We ran PBE on NaLiI6O16 [P-4] (at 10 GPa) and found that its a is 7.471 Å, its cell parameter along the c axis is 5.469 Å, its crystallographic density Dx is 5.698 g/cm^3, its average distance from each atom to its closest neighbor is 1.902 Å, its shortest Na–neighbor distance in the first coordination shell is 2.196 Å and its longest Na bond length in the first coordination shell is 2.196 Å.
When Pb2ZrSnO6 [R3m] is calculated with r2SCAN, the electron effective mass m* is 0.35 m0.
We ran PBEsol on Ba3TaTi2O9 [Cmmm] and found that its lowest zone-center optical phonon frequency (negative if imaginary) is 90.45 1/cm.
When K2TaNbO6 [Fm-3m] is calculated with PBE, the calculated Eg^dir is 1.877 eV.
We ran optB86b-vdW on VCrS4 [P-6m2] (cell parameters taken from MoCrS4) and found that its density of states within about 0.2 eV of the Fermi energy is 0.305 states/eV per atom, its spin polarisation near the Fermi level is -28.60 % and its highest spin moment of any atom is 0.733 μ_B.
We ran RPBE on La2RuAlO6 [Fm-3m] and found that its density of states within about 0.2 eV of the Fermi energy is 0.409 states/eV per atom, its spin polarisation near the Fermi level is -32.74 % and its highest spin moment of any atom is 0.446 μ_B.
We ran PBE0@PBE on demicheleite-(Cl) (bismuth sulfochloride) [Pnma] and found that its calculated Eg is 3.12 eV. As measured, it has a band gap of 1.9 eV (powder).
We ran LDA on Cd2HgS3 [I-4m2] (+2% biaxial strain in the (001) plane) and found that its volume per atom is 24.2 A^3/atom.